Simulation summary

With DFT-r2SCAN, we obtain for Co17Gd2 (R-3m) a DOS at EF of 0.85 per eV per atom. Calculations on La6Sb15Zn (Imm2) with r2SCAN+rVV10 yield a dNN(Zn–Sb) of 2.65 angstrom, a Sb–Sb nearest-neighbor distance of 2.86 angstrom, a dNN(La–Zn) of 3.21 angstrom and a dNN(La–Sb) of 3.27 angstrom. Calculations on HfMoV (Imma) with DFT-r2SCAN yield a volume-normalized absorption cross section of a small nanosphere in water (400–700 nm) of 9.5 μm²/μm³ and a volume-normalized absorption cross section of a small nanosphere in water (700–1350 nm) of 3.4 μm²/μm³. Calculations on Al5Co2Zr (I4/mmm) with DFT-r2SCAN yield a real permittivity ε′ at 633 nm of 5.3 and an ε″(633 nm) of 18. Calculations on TaZn5 (Cmmm) with DFT-r2SCAN yield a Drude plasma energy ħΩ_p of 4.94 eV, a Fermi-surface rms average of vF of 6.64 ×10⁵ m/s, a product of electrical resistivity ρ and carrier mean free path λ of 15.2 ×10⁻¹⁶ Ω m², a plasma frequency along the direction where it is lowest of 4.35 eV, a largest principal value of ωp of 5.88 eV and a ρλ along the most favorable axis of 10.9 ×10⁻¹⁶ Ω m². With r2SCAN+U, we obtain for Co7H4O24P6 (P-1) an atomic volume of 10.3 Å^3/atom. Measurements on it find a volume of 10.27 Å³/atom (diffraction). With r2SCAN+rVV10, we obtain for CoPt2Te6 (C2/m) a dNN(Co–Te) of 2.54 angstrom and a dNN(Pt–Te) of 2.67 angstrom. Calculations on F6Hg3Se2Si (P-3m1) with r2SCAN+rVV10 yield a per-atom electron population of the occupied Hg(5d) states of 9.9, a VBM-referenced center of mass of the occupied Hg 5d partial DOS of -5.04 eV, a per-atom electron population of the occupied Si(3p) states of 0.6, a VBM-referenced center of mass of the occupied Si 3p partial DOS of -4.03 eV, a per-atom electron population of the occupied Se(4p) states of 4.5 and a VBM-referenced center of mass of the occupied Se 4p partial DOS of -1.64 eV.